Simulation summary

Within DFT-r2SCAN, monoclinic La₃O₁₂Sc₅ (010) (Pm) is found to have a surface energy of 1.30 J m-2. Within r2SCAN+rVV10, tetragonal Al₂As₄Zn₃ (P4̄2m) is found to have a modulus of elasticity in shear of 37 GPa and a Young modulus of 95 GPa. rhombohedral C₂N₂SrZr₃ (011̄5) (R3̄m) was studied in DFT-r2SCAN, where its work function φ equals 1.91 eV. Within DFT-r2SCAN, rhombohedral CaHf₂N₄Zr (011̄5) (R3̄m) is found to have a surface energy of 1.72 J m-2. Within derived from HSE06, and from a hydrogen-like model (on r2SCAN's band mass), and from the study of a defect (r2SCAN, against HSE06's band edges), P on Si's site in Ge6Si65Sb4 (R3) is found to have a defect formation energy of the ionised donor at the conduction band edge of -0.31 eV. Within DFT-HSE06, Rb5Ce2GdS8 (Cm) is found to have a computed E_gap of 2.17 eV. Within r2SCAN+rVV10, monoclinic AgInTe₃Zn (Cm) is found to have a net spin moment of 0.00 Bohr magnetons per atom. rhombohedral BiCsO₂ (R3̄) was studied in r2SCAN+rVV10, where its E_form equals -1.42 eV per atom. tetragonal AlAs₁₆Ge₇SbZn₇ (P4̄) (non-spin-polarized) was studied in DFT-HSE06, where its ρ_calc equals 5.11 g/cc. orthorhombic BaO₄Tm₂ (Cmcm) was studied in DFT-HSE06 (remark: 4f levels left out), where its computed E_gap equals 4.42 eV. Within DFT-HSE06, LiVMoO6 (P-1) is found to have a computed smallest direct band-gap energy Eg,dir of 4.35 eV. rhombohedral Cu₆Pt (R3̄m) was studied in DFT-r2SCAN, where its volume per atom equals 12.1 Å³/atom. orthorhombic Si₄Y₃ (Cmcm) was studied in DFT-r2SCAN, where its net spin moment equals 0.00 Bohr magnetons per atom. The (0001) surface of Sc2Zr3C2O4 (P-3m1) was studied in DFT-r2SCAN, where its surface energy equals 0.54 J m-2. Within DFT-r2SCAN, trigonal Gd₂₅Rh₅₃ (P3̄m1) is found to have a volume per atom of 17.7 Å³/atom. Interstitial C in Mg2Ni3Ge (R-3m) was studied in DFT-r2SCAN, where its C–host binding energy for a single guest atom equals -2.36 eV, its partial atomic volume of a single added C atom equals 10.1 Å^3 and its change in total magnetization of the cell upon insertion of one C atom equals 0.00 Bohr magnetons. orthorhombic CoNi₂ (013) (Immm) was studied in DFT-r2SCAN, where its work function φ equals 4.94 eV. Within DFT-r2SCAN, monoclinic rhodium (Rh) (Cm) is found to have a net spin moment of 0.00 Bohr magnetons per atom. Within DFT-r2SCAN, orthorhombic Co₄SiY (Cmmm) is found to have a net spin moment of 0.00 Bohr magnetons per atom. In experiments on Co4SiY (alloy, P6/mmm), the saturation moment per atom is 0.4491 μB (5 K, SQUID saturation magnetisation). Within DFT-r2SCAN, orthorhombic Al₆Fe (Cmcm) is found to have a square root of the Fermi-surface average of v_F² of 4.17 10⁵ m/s, an a-axis plasma frequency of 1.81 eV, an intraband plasma frequency for b-axis polarisation of 4.02 eV and an ωp,c of 3.44 eV. Within DFT-r2SCAN, the (111) surface of cubic dinickel boride (Ni₂B) (Fm3̄m) is found to have a CH₄ adsorption energy ΔE_ads in the molecular state from r2SCAN of -0.09 eV. Within DFT-r2SCAN, CaGe38TcTe8Se32 (P1) is found to have a net spin moment of 0.00 Bohr magnetons per atom. Within DFT-r2SCAN, the (11-22) surface of La3Th2Si3C (P63/mcm) is found to have a surface energy of 0.97 J m-2. Within DFT-r2SCAN, orthorhombic CoF₁₂LiMg₄ (P2₁2₁2) (remark: the magnetic order is undecided) is found to have a net spin moment of 0.22 Bohr magnetons per atom. Within r2SCAN+rVV10, quasi-harmonic to first order, tetragonal Co₂GaSbTa₂ (I4̄2d) is found to have an αV/3 at 300 K (r2SCAN) of 6.3 ppm/K, a r2SCAN average linear TEC in the range 300–1000 K of 6.7 ppm/K, a Grüneisen γ (300 K, r²SCAN) of 1.53 and a r2SCAN thermal pressure coefficient at 300 K of 3.62 MPa/K. Within DFT-r2SCAN, Cs2Ba2HfNb2O10 (I4/mmm) is found to have a ρ_calc of 6.50 g/cc, a formation energy with respect to competing phases of 6 meV per atom and a cohesion energy of 6.19 eV per atom. Within DFT-r2SCAN, the (001) surface of NbIr3Ga2 (C2/m) (slab: large) is found to have an E_ads(H) from r2SCAN of -0.24 eV. orthorhombic LiNbRb₂Te₄ (Fddd) was studied in r2SCAN+rVV10, where its volume per atom equals 37.8 Å³/atom. Within DFT-HSE06, tetragonal Hf₂O₆Ti (P4₂/mnm) is found to have a computed E_gap of 4.31 eV. trigonal F₉Ge₂Nb (P3̄c1) was studied in r2SCAN+rVV10, where its E_form equals -2.76 eV per atom. Within r2SCAN+U, triclinic GeMo₃₁NO₄₇ (P1) is found to have a B0 of 197 GPa. Within DFT-HSE06, orthorhombic Ag₂Ba₆Hf₃Li₄O₂₄Sc₆Sr₆Te₆ (F222) is found to have a computed smallest direct band-gap energy Eg,dir of 3.08 eV and a bandgap calculated with spin–orbit coupling (SOC) of 2.78 eV.